crystal, space group, system, functional, average volume per atom [Å³/atom], experiment
Ti5Te4, I4/m, +1.6% biaxial strain in the (100) plane, DFT-PBEsol, 21.0, unstrained Ti5Te4 (I4/m): volume = 21.65 Å³/atom (diffraction)